First-principles data

CaAgTeCl (R-3m) / PET-MAD-S 1.6+D3(BJ) (machine-learned potential) (remark: without LO-TO splitting) / highest zone-center phonon: 224 cm-1
Mo2NbW5 (#65) / PET-MAD-S 1.6 (machine-learned potential) (remark: without LO-TO splitting) / highest zone-center phonon: 238 cm-1
NbTaGe (I4/mmm) / HSE12s (remark: without LO-TO splitting) / highest zone-center phonon: 263 cm-1
Sr3Al (P4/mmm) / DFT (PBEsol) (remark: without LO-TO splitting) / highest zone-center phonon: 183 cm-1
CrWO3 (#167) / PET-OMat-S (machine-learned potential) (remark: without LO-TO splitting) / highest zone-center phonon: 637 cm-1
Ga3Al5N7Sb (P3m1) / PET-MAD-S 1.6 (machine-learned potential) (remark: without LO-TO splitting) / highest zone-center phonon: 823 cm-1
FeCo2Ni9 (#123) / SevenNet-0 (machine-learned potential) (remark: without LO-TO splitting) / highest zone-center phonon: 296 cm-1
Zr3NbSe8 (#187) / GFN1-xTB (tight binding) (remark: doubtful: it relaxed to a cell whose proportions differ from the given one's by over 8%; without LO-TO splitting) / highest zone-center phonon: 230 cm-1
MgLuCu2 (#225) / DFT (r2SCAN) (remark: without LO-TO splitting) / highest zone-center phonon: 245 cm-1
HfPo (#194) / PET-MAD-S 1.6 (machine-learned potential) (remark: without LO-TO splitting) / highest zone-center phonon: 133 cm-1
Rb2SrZn2S4 (#12) / SevenNet-0 (machine-learned potential) (remark: without LO-TO splitting) / highest zone-center phonon: 283 cm-1
VHfTaO6 (P42nm) / SevenNet-l3i5 (machine-learned potential) (remark: without LO-TO splitting) / highest zone-center phonon: 795 cm-1
Ca2Sc3O6 (#12) / MACE-MPA-0 (machine-learned potential) (remark: without LO-TO splitting) / highest zone-center phonon: 451 cm-1
Ti2Al3Co3 (#166) / EAM (force field) (remark: without LO-TO splitting) / highest zone-center phonon: 357 cm-1
alpha-Mg2V2O7 (P21/c), -1% uniaxial strain along [010] / PET-OMAD-S (machine-learned potential) (remark: without LO-TO splitting) / highest zone-center phonon: 985 cm-1
Zr2Ni3Si4 (#164) / MACE-MPA-0 (machine-learned potential) (remark: without LO-TO splitting) / highest zone-center phonon: 334 cm-1
LuTa3O9 (#62) / DFT (PBEsol) (remark: without LO-TO splitting) / highest zone-center phonon: 894 cm-1
RuPt3Al4 (#123) / MACE-MPA-0 (machine-learned potential) (remark: without LO-TO splitting) / highest zone-center phonon: 324 cm-1
MoCo5 (Cmmm) / SevenNet-0 (machine-learned potential) (remark: without LO-TO splitting) / highest zone-center phonon: 260 cm-1
TlHgSbBr6 (#149) / PET-OMAD-S (machine-learned potential) (remark: without LO-TO splitting) / highest zone-center phonon: 153 cm-1
Zr3VAu2 (#8) / PET-MAD-S 1.6 (machine-learned potential) (remark: doubtful: it relaxed to a cell whose proportions differ from the given one's by over 8%; without LO-TO splitting) / highest zone-center phonon: 254 cm-1
InAl4NAs4 (#160) / PET-OMat-S (machine-learned potential) (remark: without LO-TO splitting) / highest zone-center phonon: 678 cm-1
dicalcium nitride (#166) / vdW-DF3-opt2 (remark: without LO-TO splitting) / highest zone-center phonon: 407 cm-1
Au2AgSn4 (#166) / PET-MAD-S 1.6 (machine-learned potential) (remark: without LO-TO splitting) / highest zone-center phonon: 155 cm-1
PtGe4S3Te2 (#107) / DFT (PBEsol) (remark: without LO-TO splitting) / highest zone-center phonon: 298 cm-1
LiAlZr2O6 (#25) / SevenNet-l3i5 (machine-learned potential) (remark: without LO-TO splitting) / highest zone-center phonon: 784 cm-1
chalcopyrite lithium indium sulfide / PET-OMat-S (machine-learned potential) (remark: without LO-TO splitting) / highest zone-center phonon: 356 cm-1 [experiment: LiInS2 (Pna21): highest zone-centre phonon 400.4 cm⁻¹ (single crystal, polarized infrared reflectivity fit)]
Tl2SbBi (#115) / DFT (PBEsol) (remark: without LO-TO splitting) / highest zone-center phonon: 134 cm-1
NiGe3S2Te2 (R-3m) / MACE-MPA-0 (machine-learned potential) (remark: without LO-TO splitting) / highest zone-center phonon: 215 cm-1
Hf4NiSb (#124) / SevenNet-0 (machine-learned potential) (remark: without LO-TO splitting) / highest zone-center phonon: 274 cm-1
B5PAs3Sb (#160) / DFT (PBEsol) (remark: without LO-TO splitting) / highest zone-center phonon: 760 cm-1
AgAl2AsSe2 (#119) / DFT (PBEsol) (remark: without LO-TO splitting) / highest zone-center phonon: 394 cm-1